| Crystal | Symmetry | Case | Functional | Remark | Theoretical bandgap energy [eV] | experiment |
|---|---|---|---|---|---|---|
| W3Mo3Al2 | Pmm2 | - | TM | - | 0.00 | - |
| intermetallic MgAg3 | P63/mmc, No. 194 | lattice parameters set to PdAg3 values | TASK | - | 0.00 | - |
| sodium silver fluoride NaAgF6 | R-3, No. 148 | uniaxially strained by +2% along [1-100], zero transverse strain | r²SCAN+rVV10 | - | 1.99 | - |
| Ra2Be4AsP3 | Amm2, No. 38 | - | HSE06 | - | 0.94 | - |
| MgLa2Y | P4mm | +0.8% biaxial strain in the (001) plane | HSE06 | - | 0.00 | - |
| GeSe | Cmcm | - | mBEEF | - | 0.00 | GeSe (orthorhombic): band gap 1.2 eV (approximate value) |
| KCs2BP2 | I4/mmm | - | r2SCAN | - | 1.19 | - |
| intermetallic Mg2TiPb | C2/m, No. 12 | - | OFR2 | - | 0.00 | - |
| LaCoO3 | R-3c | - | r2SCAN | - | 0.49 | band gap 0.5 eV (perovskite, low-spin state, t2g to eg gap) |
| CrAu2Pd | P4/mmm | - | BEEF-vdW | - | 0.00 | - |
| intermetallic Ag4Al | Immm, No. 71 | at 15 GPa | GAM | - | 0.00 | - |
| K2NaInI4 | P2/m | -0.75% uniaxial strain along [010] | HSE06 | - | 3.48 | - |
| ZnGa2GeN4 | Pmm2, No. 25 | - | r2SCAN | - | 0.82 | ZnGa2GeN4 (alloy, P63mc): band gap 3.02 eV |
| CrWCl5F | P1, No. 1 | - | HSE06 | not the ground state; doubtful | 0.41 | - |
| InSbS3 | Cmc21, No. 36 | lattice parameters set to InSbSe3 values | HISS | - | 1.35 | - |
| vanadium lead chloride VPb2Cl6 | C2/m, No. 12 | - | HSE06 | - | 2.64 | - |
| cubic GaN | - | - | PBEsol+SOC | - | 1.68 | band gap 3.28 eV (zincblende, 0 K) |
| Lu2C3N6 | R-3c, No. 167 | lattice parameters set to Sc2C3N6 values | HSE06 | - | 5.24 | - |
| barium lanthanum zinc silicide BaLaZn2Si2 | P-3m1, No. 164 | -2% (0001) biaxial strain | sX-LDA | - | 0.00 | - |
| fluorite-type RaF2 | - | - | HSE06 | - | 7.89 | - |
| LiCuSi4P6 | Cm, No. 8 | - | r²SCANh | doubtful | 0.59 | - |
| intermetallic Ca2PdAl3 | R-3m, No. 166 | - | PBEsol | - | 0.00 | - |
| Cd2MgSeTe2 | P3m1, No. 156 | - | HSE06 | - | 1.38 | - |
| Sr5MgS6 | C2/m | - | HSE06 | - | 3.53 | - |